HSE06 hybrid DFT run on ZrGeO4 in Cmmm, No. 65, under 4 GPa pressure finished: V/N = 10.9 Å3/atom; vs lab value: ZrGeO4 (I41/a) at ambient pressure: volume 10.41 Å³/atom (diffraction)
DFT-LDA run on PbSnTe2 in P4/mmm, No. 123 finished: V/N = 31.2 Å3/atom
DFT-LDA run on SnAlSr in P-6m2, No. 187 finished: V/N = 27.5 Å3/atom
MACE-MPA-0 (machine-learned potential) run on NiMg5 in P4/mmm, No. 123 finished: V/N = 19.8 Å3/atom